ScNi$_2$Al$_3$ (P6/mmm), compare: mixture by RPBE -> volume in RPBE 15.49 Å³ per atom, formation energy in RPBE -0.611 eV per atom
RbScSiO4 (I-4), compare: mixture by RPBE -> volume in RPBE 20.36 Å³ per atom, formation energy in RPBE -2.762 eV per atom
ThTe$_2$ (P$\bar{3}$m1), compare: structure by RPBE -> volume in RPBE 53.85 Å³ per atom, formation energy in RPBE -1.226 eV per atom
KPbIF$_2$ (I4mm), compare: structure by RPBE -> volume in RPBE 28.16 Å³ per atom, formation energy in RPBE -1.983 eV per atom
Hf$_3$Pt$_4$ (R$\bar{3}$), compare: elements by RPBE -> volume in RPBE 18.46 Å³ per atom, formation energy in RPBE -1.081 eV per atom
dehydroxylated pyrophyllite (Al2Si4O11) (P-1), compare: mixture by RPBE -> volume in RPBE 15.30 Å³ per atom, formation energy in RPBE -2.673 eV per atom [expt.: volume = 13.02 Å³/atom (diffraction)]
Pb$_2$Fe(CN)$_6$ (P$\bar{3}$), compare: mixture by RPBE -> volume in RPBE 18.50 Å³ per atom, formation energy in RPBE 0.212 eV per atom
TaFeAs (Pnma), compare: mixture by RPBE -> volume in RPBE 14.21 Å³ per atom, formation energy in RPBE -0.311 eV per atom, largest moment on an atom in RPBE 0.00 μB
LaOsI (P-3m1), compare: mixture by RPBE -> volume in RPBE 37.91 Å³ per atom, formation energy in RPBE -0.819 eV per atom
Ba2InO2N (Cmc21), compare: mixture by RPBE -> volume in RPBE 19.99 Å³ per atom, formation energy in RPBE -1.390 eV per atom
LiSnF$_3$ (R3m), compare: mixture by RPBE -> volume in RPBE 23.30 Å³ per atom, formation energy in RPBE -2.464 eV per atom
ScRh$_3$B (Pm$\bar{3}$m), compare: mixture by RPBE -> volume in RPBE 14.25 Å³ per atom, formation energy in RPBE -0.755 eV per atom [expt.: volume = 13.56 Å³/atom (diffraction)]